At the DFT (PBEsol) level, TiO2 (space group C2/c) shows an average Ti-site bond length (4 nearest neighbors) of 1.808 Å.
At the DFT (PBEsol) level, Sc2AlBi3 (space group P-6m2) shows a calculated band gap E_g of 0.0 eV.
At the r2SCAN meta-GGA level, FeCrF5 (space group P-1) shows a maximum spin magnetic moment on a single atom of 3.720 Bohr magnetons.
According to DFT (PBE), SiSbAsO7 (space group P63) (at 20 GPa) has a cell length a of 4.710 Å, a density ρ of 4.868 g/cm3, an avg. NN distance r_NN of 1.725 Å, a shortest Si–neighbor distance in the first coordination shell of 1.729 Å, a longest Si–neighbour distance in the first coordination sphere of 1.788 Å and a ΔV/V of -20.14 %.
At the DFT (PBEsol) level, ordered CuSe0.5Te0.5 (space group P-6m2) (-1.6% uniaxial strain along [0001]) shows an average Poisson strain of 0.577 %.
At the LDA+U level, TiSiO4 (space group P2) (remark: doubtful) shows an effective mass of electrons of 1.76 m₀.
According to DFT (PBEsol), LuIn3 (space group Pm-3m) has a Hill-averaged Poisson ratio of 0.303, a longitudinal sound velocity v_l (polycrystalline) of 3.290 km s⁻¹, a transverse elastic wave velocity in the polycrystal of 1.748 km s⁻¹ and a Θ_D (elastic) of 204.1 K. Experiment gives LuIn3 (Pm-3m) a Debye temperature of 151 K (AuCu3 type, single crystal, Bloch-Grüneisen fit to resistivity).
At the r2SCAN+D3(BJ) level, trigonal Te (space group P3121) (remark: without LO-TO splitting) shows a highest optical phonon frequency at Γ of 138 cm^-1. In experiments on Te (P3121), the highest zone-centre phonon is 142 cm⁻¹ (crystalline tellurium, Raman scattering).
At the MS2 level, TiGe3O8 (space group C2/m) shows a calculated E_g^dir of 2.351 eV.
At the SCAN level, GaBN2 (space group P-6m2) (remark: doubtful) shows a directional harmonic mean hole mass ⟨1/m_h*⟩⁻¹ of 0.503 m₀.
At the DFT (PBEsol) level, CuPt-ordered InGaSb2 (space group R3m) (remark: doubtful: the k-mesh, or the interpolation on it, may be too coarse) shows a G_H of 23.00 GPa, a VRH-averaged elastic modulus E of 59.17 GPa, a Hill-averaged Poisson ratio of 0.286, a Vickers hardness (empirical model) of 3.473 GPa, a longitudinal sound velocity v_l (polycrystalline) of 3.696 km s⁻¹ and a transverse elastic wave velocity in the polycrystal of 2.022 km s⁻¹.
At the r2SCAN meta-GGA level, Ca2ZnO2Cl2 (space group I4/mmm) (at 5 GPa) shows an effective mass of electrons of 0.72 m₀.